First-principles data

ZnZr2N (R3m) / PBEsol (remark: without LO-TO splitting) / highest optical phonon frequency at Γ 537 cm^-1
trigonal SiGe₄C (P3m1) / HSEsol / elastic stiffness constant C33 238.9 GPa / elastic stiffness constant C44 61.79 GPa / isotropic Poisson ratio (VRH) 0.235 / empirically estimated Vickers hardness 9.654 GPa / polycrystalline P-wave velocity 6.067 km/s / speed of sound (shear waves, polycrystal) 3.573 km/s
HfTaIn4 (P4/mmm), +2% biaxial strain in the (001) plane, other dimensions held / HSE06 / lowest Γ-point phonon frequency excluding acoustic modes (imaginary reported as negative) 59.82 cm^-1
hexagonal Zn₄RhIrSi₂ (P6̄m2) / PET-OMAD-S (machine-learned potential) (remark: without LO-TO splitting) / highest optical phonon frequency at Γ 408 cm^-1
HfIr2Ga (I4/mmm) / MACE-MPA-0 (machine-learned potential) / Hill-averaged shear modulus G_H 73.04 GPa / E_Hill 197.6 GPa / elastic stiffness constant C11 302.2 GPa / elastic stiffness constant C12 201.9 GPa / elastic stiffness constant C13 195.1 GPa / elastic stiffness constant C33 242.9 GPa
BaIrGe (P4/nmm), +3% biaxial strain in the (001) plane, other dimensions held / HLE17 / density of states within about 0.2 eV of the Fermi energy 0.798 states/eV per atom
cubic PtZrBa₂O₆ (Fm3̄m) / PBEsol / E_f -2.53 eV per atom
monoclinic Nb₂Ca₃O₈ (C2/m) / PBEsol / hole effective mass m_h* harmonically averaged over directions 1.690 m0 / Hill-averaged shear modulus G_H 39.28 GPa / E_Hill 102.8 GPa / isotropic Poisson ratio (VRH) 0.309 / polycrystalline P-wave velocity 6.151 km/s
triclinic ordered RuAl₀.₇₅In₂.₂₅ (P1), +2.4% biaxial strain in (001), no Poisson relaxation / SevenNet-l3i5 (machine-learned potential) (remark: without LO-TO splitting) / highest optical phonon frequency at Γ 314 cm^-1
tetragonal ordered Sn₀.₂₅Si₀.₂₅Ge₀.₅ (P4̄m2), P = 1 GPa / HSE06 / theoretical energy band gap 0.67 eV
rock-salt BaO (Fm-3m) / EV93 / average high-frequency dielectric constant 4.013 / long-wavelength refractive index n_∞ averaged over polarisation directions 2.003 / birefringence Δn (n_e − n_o) 0.000; vs lab value: electronic permittivity = 3.83, refractive index = 1.98 (at 589 nm, made by fusion)
rhombohedral BiVSr₃O₈ (R3m) / r2SCAN+D3(BJ)-ATM / volume per atom 15.4 Å³ per atom
orthorhombic Au₂KRbSeS (Amm2), under biaxial strain of -0.5% in the (001) plane / r2SCAN / strain energy E_s 0.155 meV atom⁻¹ / mean biaxial stress (tension positive) -0.165 GPa
orthorhombic ditantalum pentoxide (Cmmm), Cmmm starting structure / PBEsol / theoretical energy band gap 2.16 eV; vs lab value: Ta2O5 (phase not stated): band gap = 4.2 eV (300 K)
tetragonal InRh₂Ta₂ (I4/mmm) / PET-OMAD-S (machine-learned potential) / lowest Γ-point phonon frequency excluding acoustic modes (imaginary reported as negative) 93.11 cm^-1
trigonal Al₂AgAu₂La (P3̄m1) / r2SCAN / ρ_0λ along c 28.70 10⁻¹⁶ Ω m²